Computed values

We ran DFT-r2SCAN on IrS2 in P-3m1, no. 164 and found that its V/N is 17.6 A^3/atom. Experimentally, IrS2 (Pnma) has a volume of 16.54 Å³/atom (diffraction). When the (101) surface of Ti3PdO in I4/mcm is calculated with DFT-r2SCAN, the work function Φ is 4.34 eV. When GdClF2 in Cmcm, no. 63 is calculated with DFT-r2SCAN, the V/N is 16.4 A^3/atom. When the Cu3VTe3Se(10-11) surface in R3m, no. 160 is calculated with band alignment (HSE06, as a correction to r2SCAN+rVV10), the HSE06 limiting barrier height for carriers from InP is -1.08 eV, the E_v(InP) − E_v (HSE06, lowest-energy facet) is -1.08 eV and the ΔE_c relative to InP (HSE06, most stable surface) is 0.72 eV. We ran DFT-r2SCAN on the Bi16TiO19(SO3)7(1-10) surface in P1, no. 1 and found that its surface energy γ is 0.55 J/m^2. We ran r2SCAN (on a learned potential's structures, which DFT didn't relax again where its forces were small, with any size correction from that potential's own relaxations) on LuInO3 in P63cm (remark: here with no correction for the supercell's size) and found that its E_m (H_i, lowest-barrier path) is 0.65 eV. We ran optB86b-vdW on 1T-CrSe2 (remark: the magnetic order is undecided) and found that its total magnetic moment per atom is 0.73 μ_B/atom. We ran DFT-r2SCAN on BiCu8Ga7O16 in P1, no. 1 and found that its ΔE_f is -1.27 eV per atom. When KPb2(CO3)2F in P63/mmc, no. 194 is calculated with r2SCAN+rVV10, the density is 5.94 g/cm^3, the E_hull (compound itself excluded from the hull) is -10 meV/atom and the E_coh is 5.18 eV per atom. Measurements on it find a density of 5.807 g/cm³ (X-ray density). We ran DFT-r2SCAN on CaCl2-type PtO2 and found that its density is 11.73 g/cm^3 and its E_coh is 4.41 eV per atom. In experiments on PtO2 (P-3m1), the density is 10.2 g/cm³. When Rh2Sn in Pnma, no. 62 is calculated with DFT-PBEsol, the total magnetic moment per atom is 0.00 μ_B/atom. When LaMgGa3O7 in Cmm2, no. 35 is calculated with DFT-r2SCAN, the total magnetic moment per atom is 0.00 μ_B/atom.